Q: What does MACE-MPA-0 (a learned potential that was trained on PBE), at its own relaxed structure and not DFT's give for zinc-blende gallium(III) phosphide in F-43m?
A: The volume per atom is 20.9 Å³/atom.
As measured, GaP (F-43m) has a volume of 20.24 Å³/atom (diffraction).

Task: estimate the r2SCAN0 result for LuNi2B2C (lutetium nickel borocarbide) in I4/mmm.
Answer: volume per atom 10.3 Å³/atom

Q: What does HSE06 give for C (carbon) in Fd-3m?
A: The volume per atom is 5.6 Å³/atom.
Experimentally, it has a volume of 5.67 Å³/atom (293 K, diffraction).

Task: estimate the SCAN result for α-Bi2O3 in P21/c.
Answer: volume per atom 16.5 Å³/atom
In experiments on Bi2O3 (P21/c), the volume is 16.47 Å³/atom (diffraction).